First-principles data

When a P substitutional on Se (site 2 of 4) in trigonal Pt3TaSe8 (P-3m1) (site fraction 1/24) is calculated with rVV10, the density of states within about 0.4 eV of the Fermi energy is 0.352 states/eV per atom. When C14 Co2Ta (P6_3/mmc) is calculated with PBEsol+DMFT, the largest long-lived d-shell local moment in the paramagnetic state is 0.364 Bohr magnetons and the maximum equal-time d-shell moment is 1.513 Bohr magnetons. We ran DFT (LDA) on the (11-20) surface of Ag5Cu2 (R-3m) (7.0 Å film) (remark: doubtful) and found that its density of states within about 0.2 eV of the Fermi energy is 0.334 states/eV per atom. When the (100) tetragonal Pt6IrFe surface (I4/mmm) (9.6 Å slab) is calculated with PET-OMat-S (machine-learned potential), the E_surf is 2.11 J m⁻². When Mn substituting for Ti in Ti2V3Fe (R-3m) (1 in 8) is calculated with r2SCAN+rVV10 (remark: doubtful), the net μ_spin per cell is 0.956 Bohr magnetons. We ran r2SCAN+SOC on a neutral native Sr interstitial in tetragonal CuSr2Ba2 (P4/mmm) (calculated in a cell of 30 atoms) (remark: doubtful: the cell, or its vacuum, may be too small for this result) and found that its density of states within about 0.4 eV of the Fermi energy is 1.207 states/eV per atom. We ran r2SCAN+D4 on the (010) monoclinic BiSrO2Cl surface (P2_1/m) (6.3 Å slab) and found that its calculated energy band gap is 3.67 eV. Measurements on bulk BiSrO2Cl (Cmcm) find a band gap of 3.5 eV (powder). We ran DFT (r2SCAN) on a Pd substitutional on Co in cubic CoV3 (Pm-3n) (site fraction 1/8) and found that its substitution energy E_sub is 0.14 eV. When ScPd2Ga (P63/mmc) is calculated with DFT-PBEsol, the density of states within about 0.2 eV of the Fermi energy is 0.629 states/eV per atom, the Hill shear modulus is 38.42 GPa, the Young's modulus (Voigt–Reuss–Hill average) is 105.4 GPa, the c11 is 200.8 GPa, the c12 is 121.2 GPa and the c13 is 99.34 GPa. We ran HSE06+D3 on an ultrathin sheet of monoclinic InLuI6 (C2) (layer number N = 1) and found that its electron affinity (EA) is 4.34 eV. We ran PET-MAD-S 1.6 (machine-learned potential) on neutral Se on the Te site (site 1 of 2) in trigonal Fr3TeSe (P3) (30-atom cell, chemical potentials of the pure elements) (remark: doubtful: it relaxed to a cell whose proportions differ from the given one's by over 8%) and found that its defect formation energy is 0.04 eV. We ran DFT (r2SCAN) on Sc2Mn2SiGe (Pmn21) (remark: not the ground state) and found that its density of states within about 0.4 eV of the Fermi energy is 0.667 states/eV per atom, its spin polarization near the Fermi level is -29.42 %, its maximum site-projected spin moment is 3.762 Bohr magnetons and its excess enthalpy over a mechanical mixture of Pnma ScMnSi and Pnma ScMnGe is 1.113 meV per atom.